Calculations on an atomically thin sheet of WSeTe (+2% biaxial strain in its plane) with PBE (remark: without LO-TO splitting) yield an ω_max(Γ) of 267 1/cm. With PET-MAD-S 1.6 (machine-learned potential), we obtain for LiAlH4 [I41/a] (remark: without LO-TO splitting) an ω_max(Γ) of 1803 1/cm. In experiments on LiAlH4 (P21/c), the highest zone-centre phonon is 1837 cm⁻¹ (Raman).